Experimentally, LaNb3O9 (perovskite) has a band gap of 3.22 eV. DD-RSH-CAM with spin-orbit coupling gives monoclinic LaNb<sub>3</sub>O<sub>9</sub> [C2/m] a calculated band gap of 4.11 eV.
HSE06 predicts that Sc2SeS2 [C2/m] has a calculated band gap of 1.56 eV.
HSE06 gives tetragonal BaFGeIn [P4/nmm] a calculated band gap of 0.00 eV.
HSE06 predicts that Na3BiO(OH)4·2H2O [P-1] has a calculated band gap of 5.41 eV.
HSE06 gives PdSnF6 [R-3] a calculated band gap of 4.20 eV.
HSE06 gives Cs2MgH4 [Pnma] a calculated band gap of 4.87 eV.
HSE06 gives monoclinic Lu<sub>2</sub>MoO<sub>6</sub> [C2/c] a calculated band gap of 3.45 eV.
GW (G₀W₀@r²SCAN) predicts that orthorhombic AsS<sub>6</sub>Sb<sub>3</sub> [Pmn2<sub>1</sub>] (start: r²SCAN) has a calculated band gap of 1.63 eV.
HSE06 predicts that InAlSeS2 [P61] has a calculated band gap of 2.96 eV.
HSE06 gives AgBTe2 [I-42d] a calculated band gap of 1.89 eV.
HSE06 predicts that orthorhombic Ga<sub>2</sub>MgN<sub>4</sub>Si [Pmn2<sub>1</sub>] has a calculated band gap of 4.50 eV.
r²SCAN+rVV10 predicts that trigonal CdNa<sub>2</sub>S<sub>2</sub> [P3m1] has a calculated band gap of 1.48 eV.
HSEsol predicts that monoclinic Cs<sub>3</sub>Er<sub>5</sub>P<sub>6</sub>S<sub>24</sub> [Cc] (remark: 4f levels left out) has a calculated band gap of 3.26 eV.
HSE06 gives rhombohedral GaC<sub>3</sub>NH<sub>12</sub> [R3m] a calculated band gap of 6.87 eV.
r2SCAN gives tetragonal Fe<sub>7</sub>Mn<sub>6</sub> [I4/mmm] a calculated band gap of 0.00 eV.
Measurements on InS (Pnnm) find a band gap of 1.9 eV (single crystal, 300 K, optical measurements). HSE06+D3 predicts that orthorhombic InS [Pnnm] has a calculated band gap of 1.76 eV.